[hybrid DFT (HSE06)] SrCrF4 (No. 140), neutral chromium-on-strontium antisite defect (CrSr), 24-atom host supercell, chemical potentials taken from the elemental phases: formation energy E_f = 4.97 eV
[vdW-DF3-opt1] W6Ni7(10-11) surface (No. 166), 12.1-Å-thick slab: electron work function = 4.79 eV
[DFT (PBEsol)] InAl4As3Sb2 (C2), (100) surface, 9.4 Å film: surface formation energy = 1.03 J/m2
[DFT-LDA] Sr6IrPt (No. 163), neutral platinum-on-iridium antisite defect (PtIr), calculated in a cell of 32 atoms: DOS within ~0.4 eV of EF = 0.538 states/eV per atom
[hybrid DFT (HSE06)] Ba2OHI(100) surface (No. 12), 6.1-Å-thick slab: surface formation energy = 0.30 J/m2
[hybrid DFT (HSE06)] Ti3ZnCN (No. 164), carbon-site silicon (SiC), site fraction 1/8: DOS within ~0.4 eV of EF = 0.302 states/eV per atom
[DFT (PBEsol)] YbAl2Ge2(0001) surface (No. 164), 13.5-Å-thick slab: surface formation energy = 0.98 J/m2
[PET-OMat-S (machine-learned potential)] Zr2IrZn(100) surface (No. 11), 10.1-Å-thick slab: surface formation energy = 1.40 J/m2
[DFT-LDA] AgAl3As2Te2 (No. 115), tellurium-site iodine (ITe), site fraction 1/8 (remark: doubtful: it includes the strain energy of another functional's geometry): ΔE_sub = 0.67 eV
[DFT (PBEsol)] tetragonal red lead, lead-site indium (InPb) (6-fold site), site fraction 1/12: calculated largest energy gap near the Fermi level = 1.239 eV, calculated HOMO-LUMO gap = 0.000 eV [lab value: undoped Pb3O4 (P42/mbc): band gap 2.1 eV (powder, optical)]
[HISS] ordered Sr0.8Ca0.2O(110) surface (No. 87), 16.9-Å-thick slab: electron affinity = 0.78 eV
[rev-vdW-DF2] HfVS2Te2 (No. 10), free-standing 2D crystal, 1-layer: avg. NN distance rNN = 2.547 angstrom, vertical distance between the top and bottom atoms = 3.882 angstrom, cell length a = 3.521 angstrom, cell parameter along the b axis = 6.193 angstrom
[DFT (r2SCAN)] MgRh2In (No. 123), neutral vacancy on the indium sublattice (VIn), 32-atom host supercell, chemical potentials taken from the elemental phases: formation energy E_f = 4.12 eV
[r²SCAN+rVV10] CrRh4Ga3 (R-3m): DOS within ~0.4 eV of EF = 0.422 states/eV per atom, spin polarisation of the electronic states near the Fermi level = 57.90 %, largest local magnetic moment (spin contribution) = 3.151 μB
[DFT-LDA] BaMgAu (No. 187), neutral carbon in an interstitial position (C_i), calculated in a cell of 24 atoms: DOS within ~0.4 eV of EF = 0.617 states/eV per atom
[r²SCAN+rVV10] B2 PdAl (No. 221), palladium-site iron (FePd), site fraction 1/16 (remark: doubtful): ΔE_sub = 1.34 eV